{"compound": "ordered K0.25Na0.25Li0.5BeSb0.25P0.75", "space_group": "Cm, no. 8", "method": "PBE0", "remark": "doubtful: it includes the strain energy of another functional's geometry", "ΔE_mix vs. C2/m KNaLi2Be4P4 and C2/m KNaLi2Be4Sb4 [meV/atom]": 37.62}
{"compound": "gamma-gallium selenide", "system": "+1% uniaxial strain along [1-100]", "method": "HSE06+D3", "remark": "without LO-TO splitting", "highest phonon wavenumber at q = 0 (without LO–TO splitting) [cm⁻¹]": 310, "observed": "unstrained GaSe (γ, R3m): highest zone-centre phonon 307.4 cm⁻¹ (single crystal, 298 K, A1 mode, Raman scattering)"}
{"compound": "intermetallic VMo", "space_group": "Pm-3m, no. 221", "method": "DFT (r2SCAN)", "atomic volume [Å³/atom]": 14.3}
{"compound": "GaK2O2F", "space_group": "P-3m1, no. 164", "method": "PBE0", "atomic volume [Å³/atom]": 13.6}
{"compound": "PdTe2", "space_group": "P-3m1", "system": "-1% uniaxial strain along [11-20]", "method": "WC", "theoretical bandgap [eV]": 0.00, "observed": "unstrained PdTe2 (P-3m1): band gap 0 eV (a metal, no gap)"}
{"compound": "CaSc2SnO6", "space_group": "R3", "system": "on the lattice of CaY2SnO6", "method": "r²SCAN+D3(BJ)", "remark": "without LO-TO splitting", "highest phonon wavenumber at q = 0 (without LO–TO splitting) [cm⁻¹]": 578}
{"compound": "MgCN2", "space_group": "R-3m", "system": "-2.4% uniaxial strain along [11-20], other dimensions held", "method": "hybrid DFT (HSE06)", "theoretical bandgap [eV]": 5.00}
{"compound": "lanthanum silver silicide (LaAgSi2)", "space_group": "Cmcm, no. 63", "method": "DFT (r2SCAN)", "E_f [eV per atom]": -0.58}
{"compound": "BaBePH", "space_group": "P3m1", "method": "DFT-PBEsol", "atomic volume [Å³/atom]": 16.7}
{"compound": "Ag3CeBi2", "space_group": "P-3m1", "method": "DFT (r2SCAN)", "net magnetization [Bohr magnetons per atom]": 0.17}
{"compound": "intermetallic LaAgBi2", "space_group": "P4/nmm, no. 129", "method": "WC", "D(E) averaged from about 0.2 eV below to about 0.2 eV above EF [states/eV per atom]": 0.326}
{"compound": "CuAlS2 (copper aluminum disulfide)", "space_group": "P-4m2, no. 115", "method": "DFT-PBEsol", "remark": "without LO-TO splitting", "highest phonon wavenumber at q = 0 (without LO–TO splitting) [cm⁻¹]": 450, "observed": "CuAlS2 (I-42d): highest zone-centre phonon 446 cm⁻¹ (single crystal, 300 K, Raman scattering)"}
{"compound": "HfNbRuZn", "space_group": "I4/mmm", "system": "+2.25% shear strain between [001] and [110]", "method": "BEEF-vdW", "D(E) averaged from about 0.2 eV below to about 0.2 eV above EF [states/eV per atom]": 0.808, "strain energy per atom [meV/atom]": 1.513, "shear stress τ [GPa]": 1.319}
{"compound": "LaGe2NbO8", "space_group": "I-4m2, no. 119", "method": "DD-RSH-CAM", "theoretical lowest direct bandgap [eV]": 5.340}
{"compound": "intermetallic VWRhAu", "space_group": "Pmmm, no. 47", "method": "HSE12", "D(E) averaged from about 0.2 eV below to about 0.2 eV above EF [states/eV per atom]": 0.414, "Fermi velocity averaged over the Fermi surface [10⁵ m/s]": 5.659, "GH [GPa]": 135.3, "E_Hill [GPa]": 348.2, "isotropic Poisson ratio (VRH)": 0.286, "aggregate compressional wave velocity VP [km s⁻¹]": 5.440}
{"compound": "ordered In0.25Ga0.5Al0.25As", "space_group": "I-42m, no. 121", "method": "PET-OMAD-S (machine-learned potential)", "atomic volume [Å³/atom]": 24.1}